Simulation summary

Within r2SCAN meta-GGA, Ca2LiNaSbP (space group Pm) is found to have a volume of 27.8 Å³ per atom.
Within r2SCAN meta-GGA, t-hafnium(IV) oxide (remark: doubtful) is found to have a volume of 11.1 Å³ per atom. In experiments on HfO2 (P21/c), the volume is 11.53 Å³/atom (diffraction).
HfSc2N3 (space group Immm) was studied in PET-OMAD-S (machine-learned potential), where its volume equals 11.2 Å³ per atom.
Within DFT-LDA, rock salt sodium hydride is found to have a volume of 12.9 Å³ per atom. As measured, NaH (Fm-3m) has a volume of 14.53 Å³/atom (diffraction).
Al4NiY3 (space group Im-3m) was studied in BEEF-vdW, where its volume equals 21.3 Å³ per atom.
Within AM05, Al (aluminium) (space group R-3m) is found to have a volume of 16.1 Å³ per atom. Measurements on Al (Fm-3m) find a volume of 16.60 Å³/atom (diffraction).
Within r2SCAN meta-GGA, Zn6CuCa2 (space group P-3m1) is found to have a volume of 17.9 Å³ per atom.
Al5Pt (space group P-3m1) was studied in EAM (force field) (remark: doubtful: it relaxed to a cell whose proportions differ from the given one's by over 8%), where its volume equals 15.9 Å³ per atom.
Within DFT (PBEsol), CuPt4 (space group I4/m) is found to have a volume of 14.4 Å³ per atom.
Within HSE06 hybrid DFT, Hf2ZrCaO7 (space group C2) (-1% biaxial strain in the (001) plane) is found to have a volume of 15.3 Å³ per atom.
Mg7ZnGe4 (space group P-43m) was studied in HSE06 hybrid DFT, where its volume equals 21.2 Å³ per atom.
ZnAsS3 (space group C2/m) (+1% biaxial strain in the (001) plane) was studied in r2SCAN+D3(BJ), where its volume equals 21.0 Å³ per atom.
Within rVV10, WZnS4 (space group P2/c) is found to have a volume of 21.2 Å³ per atom.
Bi4Sn2ZnHg (space group I-4) was studied in HSE12s, where its volume equals 36.5 Å³ per atom.
Within PET-OMAD-S+D3(BJ) (machine-learned potential), WAlLuO6 (space group P312) is found to have a volume of 11.3 Å³ per atom.
ordered PbSe0.5Te0.5 (space group P4/nmm) (+2.4% biaxial strain in the (001) plane) was studied in GFN1-xTB (tight binding), where its volume equals 29.5 Å³ per atom.
Within HISS, BeHg2SSe2 (space group P3m1) is found to have a volume of 23.6 Å³ per atom.
Pt7PdGe2 (space group Cm) was studied in SCAN+rVV10, where its volume equals 15.6 Å³ per atom.
Sr6SiGeO2 (space group Imm2) was studied in r2SCAN meta-GGA, where its volume equals 25.7 Å³ per atom.
Within HSE06+D3(BJ), Sc2GeSe4 (space group R-3m) is found to have a volume of 24.0 Å³ per atom.
Within DFT-LDA, AuCu2SiS4 (space group I-42m) is found to have a volume of 17.7 Å³ per atom.
V4Se4BrCl3 (space group Cm) was studied in rVV10, where its volume equals 22.4 Å³ per atom.
Al2Ga3InSb6 (space group Cm) was studied in r2SCAN meta-GGA, where its volume equals 30.1 Å³ per atom.
NiIr5 (space group P4/mmm) (-1% biaxial strain in the (110) plane) was studied in HSE06 hybrid DFT, where its volume equals 13.2 Å³ per atom.